Calculated properties

Calculations on rhombohedral copper cadmium phosphide (Cu₂Cd₃P₁₀) [R3m] with WC yield an electron effective mass of 0.22 electron masses.

With LDA, we obtain for Cs2InBiCl6 [P4/mmm] (+1.5% shear strain between [110] and [001]) a shear stress of 0.028 GPa.

With MACE-MPA-0 (machine-learned potential), we obtain for tetragonal Fe-Co-Pt compound FeCo₂Pt₂ [I4/mmm] a shear modulus (Hill average) of 65.18 GPa, a Young's modulus (Hill average) of 177.2 GPa, an elastic constant C11 of 316.1 GPa, an elastic constant C12 of 127.6 GPa, an elastic constant C13 of 197.4 GPa and an elastic constant C33 of 221.1 GPa.

Calculations on cubic Ir-Co-Al compound IrCoAl₂ [Fm3̄m] with PET-OMat-S (machine-learned potential) yield a formation energy of -0.79 eV per atom.

Calculations on Zn2SSe [P-4m2] (-1% biaxial strain in the (001) plane) with LDA yield a calculated band gap of 1.61 eV.

Calculations on orthorhombic NiSO₄ [Cmcm] with PBEsol yield a lattice constant a of 5.143 Å, a lattice constant b of 7.835 Å, a lattice constant c of 6.243 Å, a density of 4.086 g/cm³ and a mean distance to the nearest neighbour of 1.568 Å. In the lab, it shows a = 5.155, b = 7.842, c = 6.338 Å (diffraction, on the paper's own axes) and a density of 4.01 g/cm³ (orthorhombic (I), X-ray density, X-ray diffraction).

Calculations on orthorhombic W-Mo compound WMo₂ [Fmmm] (+4.5% uniaxial strain along [001]) with PBEsol yield a lattice constant a of 3.108 Å, a lattice constant b of 4.369 Å, a lattice constant c of 13.90 Å, a density of 13.23 g/cm³, a mean distance to the nearest neighbour of 2.681 Å and a shortest distance from Mo to its first shell of neighbours of 2.681 Å.

With LDA, we obtain for rocksalt GaAs [Fm3̄m] a density of states within about 0.2 eV of the Fermi level of 0.532 states/eV per atom, a mean Fermi velocity of 9.976 10⁵ m/s and an energy relative to the wurtzite structure of 263.4 meV/atom.

With SevenNet-0 (machine-learned potential), we obtain for orthorhombic Cs₄HFBr₂ [Cmmm] (remark: without LO-TO splitting) a highest zone-center phonon of 684 cm⁻¹.

Calculations on In2GaN3 [Cm] with LAK yield a calculated smallest direct gap of 0.854 eV.

Calculations on trigonal ordered Mg₀.₁₂₅Zn₀.₈₇₅S [P3m1] (+3% biaxial strain in the (0001) plane, other dimensions held) with PBE yield a calculated band gap of 1.91 eV.

With PBE+D3(BJ), we obtain for monoclinic hafnium chloride (HfCl₄) [P2/c] (remark: doubtful) a hole mass (harmonic mean over directions) of 1.786 m_e.

With PBE+D3(BJ)-ATM, we obtain for monoclinic TiSiO₄ [P2₁/c] a volume of 9.1 Å³ per atom.

Calculations on tetragonal calcium chromium oxide (Ca₂CrO₄) [I4/mmm] with PBEsol yield a magnetic moment of 0.28 μB per atom.

With PBEsol, we obtain for orthorhombic ordered PbGe₀.₅Si₀.₅ [C222] a formation energy of 0.38 eV per atom.

Calculations on hexagonal Ca₃TiCAs₂ [P6̄m2] with MACE-MPA-0 (machine-learned potential) yield a formation energy of -0.36 eV per atom.

Calculations on hexagonal ordered Si₀.₅Sn₀.₅ [P6₃mc] (+0.5% biaxial strain in the (0001) plane) with LDA (remark: doubtful: the gap is so narrow that the bands may be crossed or inverted) yield a calculated band gap of 0.05 eV.

Calculations on orthorhombic ordered Ba₀.₅Sr₀.₅Al₄ [Cmmm] (+1.6% uniaxial strain along [100], other dimensions held) with LDA yield a calculated band gap of 0.00 eV.

With non-SCC DFTB (tight binding), we obtain for orthorhombic SiO₂ [Pna2₁] (+1.2% uniaxial strain along [001]) an energy relative to the unstrained cell of 0.461 meV/atom and a uniaxial stress, positive in tension of 0.901 GPa.

With LDA, we obtain for MnFePtNi [Pmmm] (remark: doubtful: it includes the strain energy of another functional's geometry) a formation energy of -0.11 eV per atom.

With MACE-MPA-0 (machine-learned potential), we obtain for cubic Fe-W compound Fe₇W [Im3̄m] (remark: without LO-TO splitting) a highest zone-center phonon of 261 cm⁻¹.

With PBE, we obtain for tetragonal lead cadmium hydride (PbCdH₄) [P4/mmm] a volume of 12.8 Å³ per atom.

Calculations on a sheet of MoS2 with PBE yield an electron affinity of 4.27 eV.

With PBE, we obtain for cubic SrCl₂ a volume of 29.1 Å³ per atom. When it is measured, the volume is 28.30 Å³/atom (diffraction).

Calculations on ZnAl2O4 [Fd-3m] (on the lattice of ZnGa2O4) with SevenNet-0 (machine-learned potential) yield a bulk modulus of 130 GPa. In the lab, unstrained ZnAl2O4 (Fd-3m) shows a bulk modulus of 201.7 GPa.

Calculations on monoclinic ordered In₀.₂₅Ga₀.₂₅Al₀.₅N [Pm] with PBEsol yield an electron effective mass of 0.19 electron masses.

Calculations on cubic potassium sodium vanadium fluoride (KNaVF₆) [F4̄3m] (+2% biaxial strain in the (001) plane) with PBEsol yield a volume of 16.0 Å³ per atom.

Calculations on orthorhombic cobalt copper gallium antimonide (CoCuGaSb) [Pmc2₁] (-2% biaxial strain in the (001) plane) with SevenNet-l3i5 (machine-learned potential) yield an energy relative to the unstrained cell of 1.647 meV/atom and a mean in-plane stress, positive in tension of -0.955 GPa.

Calculations on monoclinic chromium tin oxide (Cr₃SnO₈) [C2/m] with RPBE yield a calculated band gap of 0.00 eV.

Calculations on trigonal titanium sulfide (TiS₂) [P3̄m1] (+3% biaxial strain in the (0001) plane) with LDA yield a volume of 18.1 Å³ per atom. Experimentally, unstrained TiS2 (P-3m1) has a volume of 18.96 Å³/atom (diffraction).

With r2SCAN, we obtain for orthorhombic silver arsenide (Ag₃As) [Pmm2] (-1% biaxial strain in the (001) plane) a lattice constant a of 2.958 Å, a lattice constant b of 4.646 Å, a lattice constant c of 5.180 Å, a density of 9.296 g/cm³, a mean distance to the nearest neighbour of 2.856 Å and a shortest distance from As to its first shell of neighbours of 2.846 Å.

With PBE, we obtain for rhombohedral ordered In₀.₅Al₀.₂₅Ga₀.₂₅Sb₀.₂₅As₀.₇₅ [R3m] a density of 4.936 g/cm³, a mean distance to the nearest neighbour of 2.564 Å, a lattice constant a of 4.312 Å, a lattice constant c of 42.17 Å and a mean distance from the Sb site to its 4 nearest neighbours of 2.712 Å.